GaAlB2P4 (Amm2), under biaxial strain of -1% in the (001) plane; r2SCAN; volume: 15.6 Å³ per atom
tetragonal scheelite BiVO4 (I4_1/a); PBEsol+U; volume: 12.7 Å³ per atom [lab value: BiVO4 (Pbcn): volume = 13.46 Å³/atom (diffraction)]
Ca2Cu4Te3Se (Cm), at 3 GPa; r2SCAN; volume: 21.7 Å³ per atom
wurtzite AlSb, under biaxial strain of +0.75% in the (0001) plane; rSCAN; volume: 29.8 Å³ per atom [lab value: unstrained AlSb (F-43m): volume = 28.86 Å³/atom (diffraction)]
Hf5Si (R32); rMS-RPBEl; volume: 20.4 Å³ per atom
NaSnH (P21/m); PBEsol; volume: 20.8 Å³ per atom
Ga4Se3S5 (P1), -2.4% biaxial strain in the (001) plane; PET-OMat-S (machine-learned potential); volume: 25.2 Å³ per atom
Sc2HfTe4 (Cmmm); SevenNet-0 (machine-learned potential); volume: 28.0 Å³ per atom
TaSi (Immm); MS2; volume: 16.2 Å³ per atom
ZrAgZn (P-6m2); PBEsol; volume: 17.2 Å³ per atom
Cu3Al5 (Cmm2); PBEsol; volume: 14.0 Å³ per atom
MgAs4 (P21/c); TPSS; volume: 23.7 Å³ per atom [lab value: MgAs4 (P41212): volume = 22.91 Å³/atom (diffraction)]
CaH4O2Br2 (C2/m); MACE-MPA-0+D3(BJ) (machine-learned potential); volume: 18.8 Å³ per atom
CaMgAg (I4mm); TM; volume: 23.8 Å³ per atom
BeTe (P4_2/mnm); r2SCAN; volume: 23.8 Å³ per atom
MoIr4Al3 (P4/mmm); LDA; volume: 13.8 Å³ per atom
IrPdCuGa (F-43m), +1% biaxial strain in the (001) plane; HSEsol+SOC; volume: 13.2 Å³ per atom
Ta5Ru (Cmmm); HSE06; volume: 17.1 Å³ per atom
NdInOSe2 (P4/nmm), under 1.5 GPa; BEEF-vdW; volume: 22.5 Å³ per atom
Zr2Au2GaAl (P-6m2); PBEsol; volume: 17.8 Å³ per atom
Al2BAs3 (P3m1), under biaxial strain of +3% in the (0001) plane; r2SCAN; volume: 20.9 Å³ per atom
Ta2C (Fd-3m); r2SCAN; volume: 13.9 Å³ per atom [lab value: Ta2C (P-3m1): volume = 13.77 Å³/atom (293 K, diffraction)]
ScCu4Sn (F-43m); GAM; volume: 15.5 Å³ per atom
Na2YAgI5Br (P1); PBEsol; volume: 36.6 Å³ per atom
NaAsSe2 (R3m); r2SCAN; volume: 23.3 Å³ per atom [lab value: NaAsSe2 (Pc): volume = 25.47 Å³/atom (100 K, diffraction)]
La4Zn (I4/mmm); SevenNet-0 (machine-learned potential); volume: 32.8 Å³ per atom
CsTl2NbSe4 (I-42m); PBEsol; volume: 32.7 Å³ per atom
In5N4As (I-4m2); PET-OMAD-S (machine-learned potential); volume: 17.6 Å³ per atom
zinc-blende ZnS (F-43m); PBEsol; volume: 19.2 Å³ per atom [lab value: volume = 19.78 Å³/atom (diffraction)]
GaAl2P3 (P3m1), -2.4% biaxial strain in the (0001) plane; PBEsol; volume: 19.6 Å³ per atom
LaInSe2 (P2_1); HSE06; volume: 28.0 Å³ per atom
Tl2HSBr (P21/m), +2% uniaxial strain along [100]; PBEsol; volume: 25.5 Å³ per atom